ScOBr (Pmmn): calculated and measured properties

Volume
- calculated, rev-vdW-DF2: 20.33 Å³/atom
- calculated, r2SCAN+rVV10: 20.14 Å³/atom
- calculated, LDA: 19.04 Å³/atom
- calculated, rVV10: 20.5 Å³/atom
- calculated, HSE06+D3: 19.6 Å³/atom
- calculated, r2SCAN+D4: 20.37 Å³/atom
- calculated, optB86b-vdW: 20.27 Å³/atom
- calculated, r2SCAN+D3(BJ)-ATM: 20.33 Å³/atom
- calculated, PBE: 23.19 Å³/atom
- calculated, SevenNet-l3i5+D3(BJ) (machine-learned potential): 20.28 Å³/atom
- calculated, vdW-DF3-opt2: 20.09 Å³/atom
- calculated, r2SCAN+D3(BJ): 20.17 Å³/atom
- calculated, r2SCAN: 20.93 Å³/atom
- calculated, r2SCAN+rVV10+SOC: 20.14 Å³/atom
- experiment: 20.36 Å³/atom (293 K, diffraction)